BaAg2GeSSe3 [P1, No. 1]; LDA (remark: doubtful: it includes the strain energy of another functional's geometry); formation energy: -0.7 eV/atom
zinc-blende CdS [F-43m]; HSE06; mean atomic volume: 26 Å^3/atom; vs observed: volume = 24.81 Å³/atom (diffraction)